Simulation summary

r²SCAN predicts that gamma TiAl (+1.5% shear, axes [110] and [001]) has a mean distance to the nearest neighbour of 2.812 Å, a shortest distance from Ti to its first shell of neighbours of 2.812 Å and a longest distance from Ti to its first shell of neighbours of 2.863 Å.

rev-vdW-DF2 predicts that Ti2NbMoS8 [Pmm2, #25] has an energy of formation of -1.2 eV/atom.

GW (G0W0@r²SCAN) predicts that Ag2ReCl6 [Fm-3m] has an onset of strong absorption (10 per μm) of 4.062 eV, a reflectance at 589 nm of 12.73 %, a refractive index at 589 nm of 2.109, an extinction coefficient at 589 nm of 0.000, a refractive index at 193 nm of 2.285 and an extinction coefficient at 193 nm of 0.444.

r²SCAN gives Mg4TeSeS10 [P-1, #2] (at p = 1 GPa) a lattice constant a of 6.542 Å, a lattice constant b of 6.767 Å, a lattice constant c of 8.729 Å, a density of 3.116 g/cm³, a mean distance to the nearest neighbour of 2.352 Å and a shortest distance from Mg to its first shell of neighbours of 2.454 Å.

PET-MAD-S 1.6 (machine-learned potential) gives hexagonal C40 TiSi2 (-2% (10-10) biaxial strain) an energy relative to the unstrained cell of 12.66 meV/atom and a mean in-plane stress, positive in tension of -7.733 GPa.

r²SCAN gives Na2Zn2GeSn [P-6m2] (remark: doubtful) a density of states within about 0.2 eV of the Fermi level of 0.362 states/eV per atom.

HSE12s predicts that Ta2WMo6 [C2/m, #12] has a density of states within about 0.2 eV of the Fermi level of 0.392 states/eV per atom.

r²SCAN gives a nanosheet of CdPb5O6 (keeping the CdSn5O6 lattice) (remark: doubtful) an electron affinity of 2.4 eV.

LDA predicts that ScNbO4 [Cmmm, #65] (-0.8% [100] uniaxial strain) has a mean electron mass of 0.81 m_e.

WC predicts that K2TaNbO6 [Cm, #8] (+2% [001] uniaxial strain) has a hole mass (harmonic mean over directions) of 1.629 m_e.

As measured, unstrained Nb2O5 (I4/mmm) has a volume of 14.29 Å³/atom (diffraction). HSE gives M-Nb2O5 [I4/mmm, #139] (-1% [110] uniaxial strain) a volume of 14 Å³/atom.

HSE gives W2RuNi [P4/mmm, #123] a volume of 14 Å³/atom.

r²SCAN predicts that In2Ga2AsSb3 [P3m1, #156] has a bulk modulus of 49 GPa.

r²SCAN+D3(BJ) predicts that C6H4N2O [P2_1/c, #14] (at p = 2 GPa) has a calculated smallest direct gap of 2.594 eV.

r²SCAN gives Ta3Ru [P4/mmm, #123] (-1.5% (001) biaxial strain) a calculated band gap of 0.0 eV.

GGA-PBEsol gives Mg2Ga2O5 [P63/mmc] a volume of 11 Å³/atom.

r²SCAN+D3(BJ) predicts that TiNAt [Pmmn, #59] (keeping the HfNAt lattice) has a bulk modulus of 20 GPa.

PBEsol+DMFT gives MnFeSe2 [P-4m2, #115] a largest lasting moment of a d shell in the paramagnet of 2.503 μB and a largest instantaneous moment of a d shell of 3.010 μB.

HLE16 predicts that N [C2/m, #12] (at p = 1 GPa) has a mean electron mass of 2.56 m_e.

r²SCAN gives Ti2CN [C2/m] (+3% uniaxial strain along [100], other dimensions held) a mean distance to the nearest neighbour of 2.150 Å, a shortest distance from C to its first shell of neighbours of 2.148 Å and a longest distance from C to its first shell of neighbours of 2.176 Å.

GGA-PBEsol predicts that CsRbPdSe2 [C2/m, #12] (43% unlike-species pairs, C2/m ordering) has a volume of 30 Å³/atom.

GGA-PBEsol gives Ti2FeAuCo2Al2 [P-4m2, #115] a density of states within about 0.4 eV of the Fermi level of 0.567 states/eV per atom and a largest spin moment on one atom of 1.013 μB.

SevenNet-l3i5 (machine-learned potential) gives Pb2SnTiO6 [Fm-3m, #225] (+2.25% (001) biaxial strain) a volume of 14 Å³/atom.

PET-OMat-S (machine-learned potential) gives Co3Se2 [Cmcm, #63] a lowest optical phonon at the zone centre (negative if imaginary) of 65.71 cm⁻¹.